Calculated properties

With AM05, we obtain for T′-type Ni2La3O6 (remark: doubtful: it includes the strain energy of another functional's geometry) an E_f of -2.55 eV per atom.

With TPSSh, we obtain for ordered RbMg0.5Zn0.5F3 (Fm-3m, no. 225) a calculated min. direct gap of 7.133 eV.

With LDA, we obtain for SO2 (I41/amd) a mean atomic volume of 10.8 Å^3/atom. When SO2 (Aea2) is measured, the volume is 18.45 Å³/atom (143 K, diffraction).

Calculations on Ti2CoPd3Ge3 (Amm2) with PBEsol yield a net magnetization of 0.23 Bohr magnetons per atom.

With HSE06, we obtain for Mn2Au4Ni3 (C2/m) an E_f of -0.24 eV per atom.

Calculations on Sr2Bi2S7 (Imma) with r²SCAN yield a density of electronic states g(E) within roughly 0.4 eV on either side of the Fermi level of 0.258 states/eV per atom.

Calculations on MgBa5 (C2/m, no. 12) with PET-OMat-S (machine-learned potential) (remark: without LO-TO splitting) yield a highest Γ-point phonon frequency of 148 1/cm.

Calculations on ordered Cd0.5Zn0.5Se0.875Te0.125 (Pmm2, no. 25) with PET-OMat-S (machine-learned potential) yield a bulk modulus B_0 of 47 GPa.

With PBEsol, we obtain for ZnInGaSe2Te2 (C2) a hole effective mass (harmonic mean over directions) of 0.191 m_0, a Hill shear modulus of 19.23 GPa, a VRH Young's modulus of 48.66 GPa, a polycrystalline Poisson's ratio ν (Hill average) of 0.265 and an aggregate compressional wave velocity V_P of 3.297 km s⁻¹.

Calculations on downeyite (SeO2) with HSE06+D3(BJ) yield an energy at which optical absorption first reaches 10 per micrometre of 5.436 eV, a reflectivity R(λ = 589 nm) of 11.34 %, a n(589 nm) of 2.016, an optical constant k at λ = 589 nm of 0.000, a n(193 nm) of 2.772 and an optical constant k at λ = 193 nm of 1.183. As measured, it has a refractive index of 1.76 (at 589 nm).

Calculations on TiSSe (I212121) with r²SCAN yield a density ρ of 3.170 g/cm³, a mean nearest-neighbour distance of 2.314 angstrom, an a-axis length of 5.646 angstrom, a length of lattice vector b of 5.731 angstrom, a cell parameter along the c axis of 10.29 angstrom and a mean distance d_avg of the 4 nearest atoms from the Ti site of 2.335 angstrom.

With r²SCAN, we obtain for LaKSSe (R3m, no. 160) a hole effective mass (harmonic mean over directions) of 0.799 m_0, a Hill shear modulus of 22.98 GPa, a VRH Young's modulus of 57.26 GPa, an elastic stiffness c11 of 79.18 GPa and an elastic stiffness c12 of 23.85 GPa.

With PBEsol+D3, we obtain for Ga2S3 (I4_1md, no. 109) (ε_[001] = -1%, uniaxial) (remark: doubtful) an electron effective mass m* of 0.32 m_0.

With OFR2, we obtain for WTa4C4 (I4/m, no. 87) a density of electronic states g(E) within roughly 0.2 eV on either side of the Fermi level of 0.252 states/eV per atom.

Calculations on CuZn2Y2 (C2/m, no. 12) (constrained to the La2Zn2Cu lattice) with HISS yield a density of electronic states g(E) within roughly 0.2 eV on either side of the Fermi level of 0.537 states/eV per atom.

With r²SCAN+D3(BJ), we obtain for CS2 (Pbcn, no. 60) (at p = 6 GPa) a mean atomic volume of 18.9 Å^3/atom.

Calculations on cinnabar-type HgSe (P3_221, no. 154) (sheared by +3.6% between the [11-20] and [1-100] axes) with optB88-vdW yield a hole effective mass (harmonic mean over directions) of 0.896 m_0. In experiments on unstrained HgSe (zinc blende, F-43m), the hole mass is 0.78 m_e (single value).

With r²SCAN, we obtain for Cd2La2Ge (Cmcm, no. 63) (ε_[100] = -1.5%, uniaxial) a mean atomic volume of 28.2 Å^3/atom.

Calculations on YNi2Ga (P63/mmc) with AM05 yield a calculated band gap of 0.00 eV.

With mBEEF, we obtain for AlCdMg6 (P4/mmm, no. 123) (remark: doubtful: it includes the strain energy of another functional's geometry) an E_f of -0.04 eV per atom.

With r²SCAN, we obtain for Ir4FeRu (Pmmm, no. 47) a density of electronic states g(E) within roughly 0.2 eV on either side of the Fermi level of 0.907 states/eV per atom, a spin polarization near E_F of -3.12 % and a largest atomic spin magnetic moment of 2.935 μ_B.

With PET-OMAD-S (machine-learned potential), we obtain for Cu2BeGeSe4 (I-42m, no. 121) a bulk modulus B_0 of 70 GPa.

Calculations on Rh2MgCa2 (Immm, no. 71) with HSE06 yield a frequency of the lowest Γ-point optical mode (negative values denote imaginary frequencies) of 88.28 1/cm.

With HSE12s, we obtain for Sn2Cu2Y (P4/nmm, no. 129) a density of electronic states g(E) within roughly 0.2 eV on either side of the Fermi level of 0.267 states/eV per atom.

With PET-OMat-S (machine-learned potential), we obtain for AlIrTiCa (F-43m, no. 216) a bulk modulus B_0 of 118 GPa.

With r²SCAN-L, we obtain for WGe (P4/nmm, no. 129) a mean atomic volume of 15.4 Å^3/atom.

With HSE06, we obtain for Zn3Cr (I4/mmm, no. 139) (spin-unpolarized) a density of electronic states g(E) within roughly 0.4 eV on either side of the Fermi level of 0.616 states/eV per atom.

With PBEsol, we obtain for CoAu5 (Cmmm, no. 65) (constrained to the Ir5Co lattice) a density of electronic states g(E) within roughly 0.2 eV on either side of the Fermi level of 0.832 states/eV per atom, a spin polarization near E_F of -64.18 % and a largest atomic spin magnetic moment of 1.248 μ_B.

With PBEsol, we obtain for AlCoFe2Sc2 (C2/m, no. 12) (ε_biax = +1% in the (100) plane) a mean atomic volume of 14.3 Å^3/atom.

Calculations on AgYSSe (P2_1, no. 4) (at p = 6 GPa) with HSE06 yield a first-shell Y bond distance (max.) of 2.819 angstrom and a volumetric change of -8.011 %.

With PBEsol, we obtain for ordered Fe3Ga0.5Al0.5 (P4/mmm, no. 123) an elastic stiffness c13 of 172.8 GPa, an elastic stiffness c33 of 206.1 GPa, an elastic stiffness c44 of 139.5 GPa, a largest atomic spin magnetic moment of 2.329 μ_B and a polycrystalline Poisson's ratio ν (Hill average) of 0.347.

With PET-MAD-S 1.6 (machine-learned potential), we obtain for Al5NiAgBa (C2/m, no. 12) a mean atomic volume of 19.5 Å^3/atom.